Simulation summary

With revTPSS, we obtain for the (001) face of AlBiO3 in C2/m (13.5 Å film) a valence band maximum below the vacuum level of 5.07 eV.
Calculations on the (111) surface of C in Fd-3m (6.2 Å film, hydrogen-capped) with DFT-HSE06 yield a valence band maximum below the vacuum level of 4.47 eV.
With HSEsol, we obtain for the (010) surface of Pb3S2Se in Immm (6.0 Å film) a valence band maximum below the vacuum level of 4.81 eV.
In experiments on SnO (P4/nmm), the ionisation energy is 4.65 eV (film, p-type, measured in air, photoelectron spectroscopy in air). With r2SCAN+D3(BJ), we obtain for a 2D sheet of tetragonal SnO (2 layers) a valence band maximum below the vacuum level of 4.69 eV.
Calculations on the (100) face of Ga5P3As2 in I-4m2 (7.9 Å film) with DFT-r2SCAN yield a valence band maximum below the vacuum level of 5.40 eV.
With DFT-PBE, we obtain for the (001) face of karrooite (Ti2MgO5) in Cmcm (9.9 Å film) a valence band maximum below the vacuum level of 6.11 eV.
Calculations on a 2D sheet of rhombohedral Bi2Se3 (2 layers) with r2SCAN+D3(BJ) yield a valence band maximum below the vacuum level of 5.87 eV.
Calculations on the (100) face of GaIn2Sb3 in Imm2 (9.0 Å film) with DFT-HSE06 yield a valence band maximum below the vacuum level of 4.93 eV.
Calculations on the (11-20) surface of CuPt-ordered In2PAs in R3m (8.4 Å film) with DFT-HSE06 yield a valence band maximum below the vacuum level of 5.44 eV.
Calculations on a 2D sheet of Sn3S4Se2 in C2/m (2 layers) with DFT-PBE yield a valence band maximum below the vacuum level of 6.09 eV.
Calculations on the (110) face of half-Heusler PtTiGe (4.2 Å film) with DFT-PBEsol yield a valence band maximum below the vacuum level of 4.31 eV.
Calculations on the (11-20) face of Hg2CdSe3 in P3m1 (4.3 Å film) with DFT-PBEsol yield a valence band maximum below the vacuum level of 5.45 eV.
Calculations on the (110) surface of YAl2N3 in Cmc21 (15.0 Å film) with DFT (LDA) yield a valence band maximum below the vacuum level of 4.05 eV.
As measured, the (110) surface of ZnSe (F-43m) has an ionisation energy of 6.82 eV ((110) face). With DFT-PBEsol, we obtain for the (110) face of zinc-blende ZnSe in F-43m (15.9 Å film) a valence band maximum below the vacuum level of 5.65 eV.
Calculations on the (0001) face of A-type Lu2O3 in P-3m1 (5.8 Å film) with DFT-r2SCAN yield a valence band maximum below the vacuum level of 6.97 eV.
Calculations on a sheet of Mo2TeS3 in Cm (1 layer) with PBE0@PBE (remark: doubtful) yield a valence band maximum below the vacuum level of 5.55 eV.
Calculations on a sheet of Si3H (with F for the outermost H) with DFT-PBE yield a valence band maximum below the vacuum level of 6.64 eV.
Calculations on the (10-10) face of ZnMgO2 in R-3m (5.2 Å film) with HSE06@PBE yield a valence band maximum below the vacuum level of 5.40 eV.
In the lab, Bi2Te3 (R-3m) shows an ionisation energy of 5.3 eV (photoemission threshold). Calculations on a 2D sheet of Bi2Te3 in R-3m (2 layers) with rev-vdW-DF2 yield a valence band maximum below the vacuum level of 5.15 eV.
Calculations on the (001) face of α-Ge (4.3 Å film, hydrogen-capped) with DFT-PBE yield a valence band maximum below the vacuum level of 5.47 eV.
With DFT-PBE, we obtain for a film, in (0001) orientation, of SiO2 (about 7 Å thick, with S for the outermost O) a valence band maximum below the vacuum level of 7.15 eV.
Calculations on a sheet of SnSSe in P3m1 (1 layer) with DFT-HSE06 (remark: doubtful) yield a valence band maximum below the vacuum level of 6.83 eV.
Calculations on the (110) face of tetragonal GaAgS2 (8.2 Å film) with DFT-PBE yield a valence band maximum below the vacuum level of 5.96 eV.
In the lab, SnS2 (P-3m1) shows an ionisation energy of 6.44 eV (single crystal, 300 K, slight surface contamination, possible band bending, XPS). Calculations on a sheet of 4H-SnS2 in P63mc (5 layers) with PBE+D3(BJ) (remark: doubtful) yield a valence band maximum below the vacuum level of 6.57 eV.
With r2SCAN+D3(BJ), we obtain for the (100) face of BeLiAs in P4/nmm (11.3 Å film) a valence band maximum below the vacuum level of 4.38 eV.
Calculations on the (100) face of Zn5S4Se in Imm2 (3.8 Å film) with DFT-PBEsol yield a valence band maximum below the vacuum level of 6.02 eV.
With HSEsol, we obtain for a 2D sheet of PtMnSe2S2 a valence band maximum below the vacuum level of 6.04 eV.
With PBE+D2, we obtain for a (110) film of InAs (about 13 Å thick) a valence band maximum below the vacuum level of 4.86 eV.
When ZnTe (F-43m) is measured, the ionisation energy is 5.79 eV. With HSE06@PBE, we obtain for the (11-20) face of hexagonal ZnTe in P63mc (8.6 Å film) a valence band maximum below the vacuum level of 5.83 eV.
With optB88-vdW, we obtain for the (110) face of Ta2O5 in Cmmm (7.4 Å film) a valence band maximum below the vacuum level of 6.61 eV.
With DFT-PBEsol, we obtain for the (100) face of ZnBaAsF in P4/nmm (4.2 Å film) a valence band maximum below the vacuum level of 3.94 eV.
When SnSe (orthorhombic (GeS-type, Pnma)) is measured, the ionisation energy is 4.92 eV ((100) face, XPS secondary cut-off). With rev-vdW-DF2, we obtain for a 2D sheet of α-SnSe (2 layers) a valence band maximum below the vacuum level of 4.55 eV.